Calculated properties

With DFT (PBEsol), we obtain for orthorhombic Co4AlGa2Ge (Pmmm, #47) a net magnetic moment μ of 0.20 μB per atom.
Calculations on orthorhombic ScTaN2O (Pmc2_1, #26) (at the lattice parameters of YTaN2O) with r2SCAN meta-GGA yield a calculated electronic band gap of 1.57 eV.
With r2SCAN meta-GGA, we obtain for tetragonal Sr2Pd (I4/mmm, #139) a Drude plasma energy ħω_p averaged over directions of 3.223 eV, a Drude plasma frequency for light polarized in the basal plane of 2.961 eV, a Drude plasma energy ħω_p along the c axis of 3.692 eV, a ρ0λ averaged over transport directions of 25.91 10⁻¹⁶ Ω m², a ρλ perpendicular to the c-axis of 28.36 10⁻¹⁶ Ω m² and a ρλ product along [001] of 22.09 10⁻¹⁶ Ω m².
With SevenNet-l3i5 (machine-learned potential), we obtain for tetragonal NaAgCdSnO4 (I-4, #82) a minimum optical phonon frequency ω_min at the Γ point (imaginary modes negative) of 44.61 cm-1.
Calculations on hexagonal Sn2CSi (P-6m2, #187) with HSE06 hybrid DFT yield an electronic DOS in a window of about ±0.2 eV centered on the Fermi energy of 0.091 states/eV per atom.
With MACE-MPA-0 (machine-learned potential), we obtain for In5NP2As2 (R3m) a minimum optical phonon frequency ω_min at the Γ point (imaginary modes negative) of 33.55 cm-1.
Calculations on orthorhombic MgScGaO4 (Imma, #74) with DFT (PBEsol) (remark: without LO-TO splitting) yield a highest phonon wavenumber at q = 0 (without LO–TO splitting) of 691 cm-1.
Calculations on rhombohedral TiRuO3 (R-3, #148) with DFT (PBEsol) (remark: without LO-TO splitting) yield a highest phonon wavenumber at q = 0 (without LO–TO splitting) of 613 cm-1.
With DFT (PBEsol), we obtain for tetragonal SrHg3Ga (I4mm, #107) a mean atomic volume of 24.6 Å³ per atom.
With SevenNet-0 (machine-learned potential), we obtain for orthorhombic ordered Hf1.5Zr0.5N (Amm2, #38) (at the lattice parameters of ZrTi3N2) (remark: without LO-TO splitting) a highest phonon wavenumber at q = 0 (without LO–TO splitting) of 700 cm-1.
With r2SCAN meta-GGA, we obtain for orthorhombic OsB2 (Pmmn) (at 6 GPa) a λep of 0.473 and an average distance an electron travels between collisions at 300 K of 7.172 nm. Measurements on OsB2 (Pmmn) at ambient pressure find an electron–phonon coupling constant of 0.5 (by McMillan's formula, inverted McMillan formula).
With DFT (PBEsol), we obtain for tetragonal TiPtNiZn (I-4m2, #119) a bulk modulus K of 198 GPa.
Calculations on trigonal ordered AlP0.5As0.5 (P3m1, #156) with HSE06 hybrid DFT yield a calculated lowest direct bandgap of 2.739 eV.
With GW (G0W0@r²SCAN), we obtain for α-vanadium pentoxide (+3% axial strain in the [010] direction) a calculated lowest direct bandgap of 3.866 eV. As measured, unstrained V2O5 (Pmmn) has a smallest direct gap of 2.3 eV (powder, diffuse reflectance).
With BLYP, we obtain for tetragonal Mg6LaSc (P4/mmm, #123) an E_f of -0.07 eV atom⁻¹.
Calculations on tetragonal TaNb2Mo5 (I4/mmm, #139) (-1% (001) biaxial strain) with rev-vdW-DF2 yield an electronic DOS in a window of about ±0.2 eV centered on the Fermi energy of 0.542 states/eV per atom, a strain energy of 4.596 meV/atom and an average in-plane stress (tensile positive) of -4.588 GPa.
With DFT (PBEsol), we obtain for hexagonal CaPtAl (P-62m, #189) an electronic DOS in a window of about ±0.2 eV centered on the Fermi energy of 0.464 states/eV per atom, a Voigt–Reuss–Hill shear modulus of 37.50 GPa, a VRH Young's modulus of 99.22 GPa, a c11 of 131.1 GPa, a c12 of 74.20 GPa and a c13 of 69.59 GPa.
Calculations on chalcopyrite LiInS2 (I-42d) with evGW0@r²SCAN yield a calculated lowest direct bandgap of 3.975 eV. When LiInS2 (orthorhombic wurtzite-type (beta-NaFeO2 type), Pna21) is measured, the band gap is 3.72 eV (single crystal, 80 K, optical absorption edge).
Calculations on tetragonal YSi2TaO8 (I-4m2, #119) with SG4 yield a mean atomic volume of 11.0 Å³ per atom.
With HISS, we obtain for monoclinic KRbLaYTe3S (Pm, #6) a bulk modulus K of 30 GPa.
Calculations on trigonal GaAl2BP4 (P3m1, #156) (+1% (0001) biaxial strain) with DD-r²SCANH yield a calculated lowest direct bandgap of 1.498 eV.
Calculations on rhombohedral Ti5Si (R32, #155) with r2SCAN meta-GGA yield a mean atomic volume of 16.2 Å³ per atom.
Calculations on trigonal Ba2SH2 (P-3m1, #164) (at p = 1.5 GPa) with r2SCAN meta-GGA (remark: without LO-TO splitting) yield a highest phonon wavenumber at q = 0 (without LO–TO splitting) of 788 cm-1.
Calculations on FeIrSi2 (P4/mmm) with r²SCAN+SOC yield an electronic DOS in a window of about ±0.2 eV centered on the Fermi energy of 0.409 states/eV per atom.
With r2SCAN meta-GGA, we obtain for rhombohedral silver indium telluride (R3m, #160) a ρ of 5.787 g/cm^3, a mean nearest-neighbour (NN) spacing of 2.774 Å, a cell length a of 4.619 Å, a c of 22.27 Å and an average nearest-neighbor distance at the 4-coordinate Ag site of 2.776 Å. Experimentally, AgInTe2 (chalcopyrite, I-42d) has a density of 6.12 g/cm³ (X-ray).
Calculations on rhombohedral Sr3Bi2O4Te2 (R-3m, #166) with r²SCAN+D3(BJ) yield an effective mass of electrons of 0.48 m0.
Calculations on rhombohedral Bi3InS6 (R3m, #160) (+3% (0001) biaxial strain) with PET-MAD-S 1.6+D3(BJ) (machine-learned potential) yield a mean atomic volume of 25.6 Å³ per atom.
Calculations on In2BiSbS2 (Cm) (-2% uniaxial strain along [010]) with vdW-DF3-opt2 yield a calculated electronic band gap of 0.75 eV.
Calculations on SrAgZnGa (R3m) with HSE06 hybrid DFT yield a minimum optical phonon frequency ω_min at the Γ point (imaginary modes negative) of 52.57 cm-1.
Calculations on tetragonal sodium gallate (I-42d, #122) with DFT (PBEsol) yield a mean atomic volume of 13.0 Å³ per atom. In the lab, NaGaO2 (Pna21) shows a volume of 13.12 Å³/atom (diffraction).
With HSE06 hybrid DFT, we obtain for orthorhombic ordered Mg0.5Zn0.5O (Pmmn, #59) (at p = 8 GPa) a calculated electronic band gap of 4.49 eV. In the lab, Mg0.5Zn0.5O (alloy) shows a band gap of 4.5 eV (film, metastable solid solution).
Calculations on tetragonal ordered Cs0.5Rb0.5MgP (P4mm, #99) with DFT (PBEsol) yield a harmonic average of the effective mass of holes over crystal directions of 0.734 m0, a Voigt–Reuss–Hill shear modulus of 18.04 GPa, a VRH Young's modulus of 43.32 GPa, a c11 of 68.96 GPa and a c12 of 8.21 GPa.